{"compound": "stishovite (silicon(IV) oxide)", "space_group": "P42/mnm", "system": "-1.2% uniaxial strain along [110]", "method": "DFT-r2SCAN", "calculated energy band gap [eV]": 6.62, "experimental value": "unstrained SiO2 (P42/mnm): optical gap = 8.75 eV (single crystal, 290 K, optical absorption threshold)"}
{"compound": "Co3GeSnS2", "space_group": "R-3m", "system": "-1% biaxial strain in the (0001) plane", "method": "DFT-PBEsol", "density of electronic states g(E) within roughly 0.2 eV on either side of the Fermi level [states/eV per atom]": 0.643, "maximum local spin moment [μB]": 0.001, "total energy per atom referenced to zero strain [meV per atom]": 2.140, "average in-plane normal stress (+ tensile, − compressive) [GPa]": -2.244}
{"compound": "zircon-type lutetium vanadate", "system": "+1.5% uniaxial strain along [001]", "method": "DFT-PBE", "harmonic average of the effective mass of holes over crystal directions [m_0]": 5.112, "total energy per atom referenced to zero strain [meV per atom]": 2.100, "axial stress under uniaxial loading (tensile positive) [GPa]": 3.359}
{"compound": "InB5N6", "space_group": "Cm", "method": "PET-MAD-S 1.6 (machine-learned potential)", "softest optical mode frequency at q = 0 (negative if unstable) [1/cm]": 151.0}
{"compound": "K4MnAuO5", "space_group": "Cmcm", "method": "PBE+U", "enthalpy of formation [eV/atom]": -1.54}
{"compound": "ScMn2Al9", "space_group": "P6/mmm", "method": "DFT-PBE", "mean atomic volume [A^3/atom]": 15.8}
{"compound": "TaNb3W4Mo4", "space_group": "Cm", "system": "+3% uniaxial strain along [100], other dimensions held", "method": "DFT-PBE", "average nearest-neighbor distance ⟨dNN⟩ [angstrom]": 2.743, "shortest center-to-vertex distance in the Ta coordination polyhedron [angstrom]": 2.810, "longest center-to-vertex distance in the Ta coordination polyhedron [angstrom]": 2.844}
{"compound": "BiTaSe4", "space_group": "I41/a", "method": "DFT-r2SCAN", "remark": "doubtful: it includes the strain energy of another functional's geometry", "total energy with respect to the Cmmm structure [meV per atom]": -2.50}
{"compound": "Ag2Mg2CS", "space_group": "P4mm", "method": "DFT-PBEsol", "harmonic average of the effective mass of holes over crystal directions [m_0]": 0.274}
{"compound": "HfPtSi2", "space_group": "Pmn21", "method": "DFT-r2SCAN", "calculated energy band gap [eV]": 0.00}
{"compound": "In3Al3P3Sb2As", "space_group": "Aem2", "method": "DFT-PBE", "enthalpy of formation [eV/atom]": -0.29}
{"compound": "diantimony tritelluride", "system": "freestanding sheet", "method": "PET-MAD-S 1.6 (machine-learned potential)", "remark": "without LO-TO splitting", "highest-frequency Γ mode without LO–TO splitting [1/cm]": 180}
{"compound": "gallium(III) phosphate", "space_group": "I-4", "system": "+2.4% uniaxial strain along [110]", "method": "DFT (LDA)", "total energy per atom referenced to zero strain [meV per atom]": 0.657, "axial stress under uniaxial loading (tensile positive) [GPa]": 0.659}
{"compound": "TmCoS3", "space_group": "Pnma", "method": "DFT-PBE", "mean atomic volume [A^3/atom]": 16.6}
{"compound": "InB3N2P2", "space_group": "P21/m", "method": "PET-MAD-S 1.6+D3(BJ) (machine-learned potential)", "enthalpy of formation [eV/atom]": -0.06}
{"compound": "NbWV2Si4", "space_group": "Pmm2", "method": "DFT-PBE", "density of electronic states g(E) within roughly 0.2 eV on either side of the Fermi level [states/eV per atom]": 0.567}
{"compound": "LuNi4As2", "space_group": "P42/mnm", "method": "DFT-PBE", "magnetization M [μ_B/atom]": 0.00}
{"compound": "InAlN2", "space_group": "P3m1", "method": "DFT-PBEsol", "remark": "without LO-TO splitting", "highest-frequency Γ mode without LO–TO splitting [1/cm]": 707}
{"compound": "Ga3Al3As5Sb", "space_group": "P3m1", "method": "GFN1-xTB (tight binding)", "mean atomic volume [A^3/atom]": 23.7}
{"compound": "GaFe3O6", "space_group": "R3", "system": "on the lattice of InFe3O6", "method": "DFT-PBEsol", "remark": "doubtful", "effective mass of electrons [m_0]": 2.88}
{"compound": "Cd5MnS5Se", "space_group": "P3m1", "system": "at 0.5 GPa", "method": "DFT-PBE", "remark": "doubtful: the gap is so narrow that the bands may be inverted", "harmonic average of the effective mass of holes over crystal directions [m_0]": 0.318}
{"compound": "Ga3AlO6", "space_group": "R3", "system": "+0.8% biaxial strain in the (0001) plane", "method": "GFN1-xTB (tight binding)", "mean atomic volume [A^3/atom]": 10.4}
{"compound": "Mg2STe", "space_group": "P3m1", "method": "DFT-PBE", "mean atomic volume [A^3/atom]": 28.3}
{"compound": "HfRuN2", "space_group": "P-6m2", "system": "on the lattice of HfZrN2", "method": "DFT-PBEsol", "average nearest-neighbor distance ⟨dNN⟩ [angstrom]": 2.262, "mean distance between the ruthenium site and the 6 closest atoms [angstrom]": 2.268}